Compound & Space group & Case & measured & Theory & Remark & Result \\
\hline
GaSb & P63mc & on the lattice of InSb & unstrained GaSb (F-43m): longitudinal speed of sound 4.3 km/s, transverse speed of sound 2.52 km/s; unstrained GaSb (zincblende, F-43m): Poisson's ratio 0.31, Debye temperature 269 K (calorimetric, low-temperature limit) & PET-OMat-S (machine-learned potential) & - & elastic stiffness c44 19.34 GPa; ν (Hill average) 0.057; longitudinal sound velocity vl (polycrystalline) 3.228 km s⁻¹; transverse elastic wave velocity in the polycrystal 2.213 km s⁻¹; Debye temperature from elastic wave velocities 216.3 K \\
MnFe3Ge8 & C222 & - & - & LDA & - & length of lattice vector a 4.850 Å; lattice constant b 8.137 Å; unit cell dimension c 8.147 Å; mass density 8.299 g cm⁻³; average nearest-neighbor distance 2.465 Å; distance from germanium to the closest atom in its first coordination shell 2.482 Å \\
ordered Ga0.5Al0.5Sb & P-4m2 & - & - & HSE06@PBE & - & computed energy gap 1.10 eV \\
Ti3MoN2 & Imm2 & uniaxial ε_[010] = +1.5%, ε⊥ = 0 & - & LDA & - & D(E) averaged from about 0.2 eV below to about 0.2 eV above EF 0.702 states/eV per atom; strain energy 3.336 meV/atom; axial stress under uniaxial loading (tensile positive) 5.610 GPa \\
antimony trisulfide & R-3m & (0001) in-plane biaxial strain of +2.4% & unstrained Sb2S3 (Pnma): volume 24.38 Å³/atom (293 K, diffraction) & PET-OMat-S+D3(BJ) (machine-learned potential) & - & volume per atom 24.3 Å^3/atom \\
Re3Cr3Pt2 & Amm2 & - & - & PET-OMat-S (machine-learned potential) & - & GH 111.6 GPa; VRH-averaged elastic modulus E 292.6 GPa \\
Sr3In & Fm-3m & - & - & PW91 & - & frequency of the lowest Γ-point optical mode (negative values denote imaginary frequencies) 57.98 1/cm \\
ordered TiSi0.5Ge0.5 & Pmma & (100) in-plane biaxial strain of +4.5% & - & LDA & - & volume per atom 17.3 Å^3/atom \\
Mn3GaN & Pm-3m & - & ordered moment 2.34 μB (cubic, for Mn, 4.2 K) & revPBE & - & D(E) averaged from about 0.2 eV below to about 0.2 eV above EF 0.661 states/eV per atom; spin polarization P close to the Fermi level -29.90 %; maximum local spin moment 0.956 Bohr magnetons \\
manganese(II,III) oxide & Fdd2 & uniaxial strain ∥ [001]: -1.6% & unstrained Mn3O4 (hausmannite, I41/amd): ordered moment 3.78 μB (for Mn, 29 K, tetrahedral A site) & PBEsol & doubtful: differences from other cells or methods may come from unequal k-meshes, smearings or other settings & maximum local spin moment 3.547 Bohr magnetons \\
Ca2CrAs2O9 & P21/m & - & - & PBE+U & - & magnetization M 0.14 μ_B/atom \\
YZnSn & Ima2 & fixed LaZnSn cell & - & AM05 & - & D(E) averaged from about 0.2 eV below to about 0.2 eV above EF 0.506 states/eV per atom \\